First-principles data

With HSE06, we obtain for BaPtZn₂ (space group R3̄m, #166) a formation energy of -0.6 eV/atom.
Calculations on TaWGe₂Si₂ (space group Cmmm, #65) with MS-PBEl yield an average volume per atom of 15 A^3/atom.
With HISS, we obtain for GaB2P2Sb (space group P3m1) (remark: without LO-TO splitting) an ω_max(Γ) of 759 cm⁻¹.
Calculations on Pb₃O₄ (space group Pbam, #55) (+3% uniaxial strain parallel to [010]) with LDA yield a strain energy of 4.269 meV/atom and a σ_uniaxial (tensile > 0) of 2.780 GPa.
With WC, we obtain for LaScCN₂O₂ (space group P3m1, #156) a calculated E_g (direct) of 3.312 eV.
Calculations on Ca4Se3Te (space group I4/mmm) with r2SCAN yield a harmonic mean of the directional hole effective masses of 0.410 mₑ.
Calculations on AlIn3Si2S2 (space group C2) with r2SCAN yield a calculated E_g (direct) of 1.323 eV.
Calculations on TaNi (space group P4/mmm, #123) with HSE06 yield a lowest optical phonon frequency at Γ (imaginary shown as negative) of 169.4 cm⁻¹.
With r2SCAN, we obtain for CoAuIn₃ (space group P3m1, #156) (at 3 gigapascals) a volumetric strain of -2.689 %.
Calculations on VCo3Te4 (space group P-43m) with HSE06 yield a formation energy of 0.2 eV/atom.
As measured, unstrained CuBS2 (I-42d) has a band gap of 3.61 eV (powder, UV-Vis diffuse reflectance). With HSE06, we obtain for CuBS₂ (space group I4̄2d, #122) (under biaxial strain of +1% in the (110) plane) a calculated band gap of 2.9 eV.
Calculations on Na3LiCl2I2 (space group C2) with r2SCAN+D3(BJ) (remark: doubtful: it includes the strain energy of another functional's geometry) yield a mixing energy relative to Li₂ClI and Na₂ClI in the I4̄2d structure of -0.866 meV/atom.
With HSE06, we obtain for V₂Ru₃Zn (space group P4/mmm, #123) an average volume per atom of 13 A^3/atom.
Calculations on ZrSn3O8 (space group Cm) with rigid-ion Morse (force field) yield a maximum zone-centre vibrational frequency of the computational cell of 940.4 cm⁻¹ and a mixing energy relative to SnO₂ and ZrO₂ in the C2/m structure of 2.483 meV/atom.
In the lab, H2 (P63/mmc) at ambient pressure shows a highest zone-centre phonon of 4150 cm⁻¹ (coherent Raman spectroscopy of the Q1(0) vibron). With r2SCAN+D3(BJ), we obtain for H (space group Pa3̄, #205) (at 1 gigapascals) (remark: without LO-TO splitting) an ω_max(Γ) of 4409 cm⁻¹.
Calculations on Sc₂HfLi (space group P4/mmm, #123) with PBEsol yield an average volume per atom of 22 A^3/atom.
With PBEsol, we obtain for MgCd4S2Se3 (space group R3m) a lowest optical phonon frequency at Γ (imaginary shown as negative) of 24.69 cm⁻¹.
Calculations on TaRu2 (space group P63/mmc) with PBEsol yield an average volume per atom of 15 A^3/atom.
Calculations on HfTiAuCu (space group P4mm) with LDA yield a mean density of states in a window of roughly ±0.2 eV centred on E_F of 0.535 states/eV per atom and a mean Fermi speed of 4.311 10⁵ m/s.
With PBEsol, we obtain for Sr₂MgSb₂ (space group Cmc2₁, #36) (-2.4% [001] uniaxial strain, lateral dimensions fixed) a strain energy of 2.004 meV/atom and a σ_uniaxial (tensile > 0) of -0.805 GPa.
Calculations on TiNbAl₂ (space group Fm3̄m, #225) with PBEsol (remark: doubtful: the cell is unstable against strain in DFT) yield a stiffness matrix element C11 of 30.27 GPa, a stiffness matrix element C12 of 186.9 GPa and a stiffness matrix element C44 of 51.70 GPa.
Calculations on CaMgCdSb₂ (space group Cm, #8) with PET-OMAD-S (machine-learned potential) yield a G_VRH of 23.86 GPa, a Young's modulus (Voigt–Reuss–Hill average) of 60.24 GPa, a maximum zone-centre vibrational frequency of the computational cell of 244.5 cm⁻¹, a mixing energy relative to CaMg₂Sb₂ and CaCd₂Sb₂ in the P3̄m1 structure of -10.11 meV/atom, a ν_VRH of 0.263 and a polycrystalline P-wave velocity of 3.832 km s⁻¹.
With r2SCAN, we obtain for MgBe₃O₄ (space group Cm, #8) an average volume per atom of 8 A^3/atom.
Calculations on CaPtSi (space group P4/nmm, #129) with GAM yield an average volume per atom of 20 A^3/atom.
Calculations on ordered Sn₀.₇₅Ge₀.₂₅O₂ (space group P4̄m2, #115) (under biaxial strain of +1% in the (110) plane) with r2SCAN yield an out-of-plane strain ε_⊥ for the (110) orientation of -1.123 %.
Calculations on InGa₂BP₄ (space group R3m, #160) (biaxially strained by +1% in the (0001) plane, cell otherwise fixed) with evGW0@r2SCAN yield a calculated E_g (direct) of 0.925 eV.
Calculations on TaNb₂C₃ (space group P4/nmm, #129) with PET-OMat-S (machine-learned potential) yield a stiffness matrix element C44 of 124.0 GPa, a ν_VRH of 0.268, a polycrystalline P-wave velocity of 7.210 km s⁻¹, a speed of sound (shear waves, polycrystal) of 4.058 km s⁻¹ and a Θ_D (elastic) of 598.0 K.
With rMS-RPBEl, we obtain for ordered In₀.₄Al₀.₆As (space group I4̄m2, #119) (at 3 gigapascals) an average volume per atom of 24 A^3/atom.
Calculations on Mg4Rh3Ir (space group R-3m) with PBEsol yield a lowest optical phonon frequency at Γ (imaginary shown as negative) of 85.03 cm⁻¹, a phonon-limited basal-plane resistivity at 300 K of 7.611 μΩ cm, a phonon resistivity ρ_ph parallel to c at T = 300 K of 7.920 μΩ cm, a dimensionless electron–phonon coupling λ_el-ph of 0.317 and a conduction-electron mean free path at 300 K of 11.37 nm.
Calculations on NbSe (space group P6₃/mmc, #194) (with the lattice vectors of NbS) with HSE06 yield a lowest optical phonon frequency at Γ (imaginary shown as negative) of 182.5 cm⁻¹.
Calculations on FrCdCl₃ (space group P6₃/mmc, #194) with HSE06 yield a CBM effective mass of 0.38 mₑ.
With r2SCAN, we obtain for ordered Rb₀.₅Li₀.₅IO₃ (space group Pm, #6) a lowest optical phonon frequency at Γ (imaginary shown as negative) of 45.66 cm⁻¹.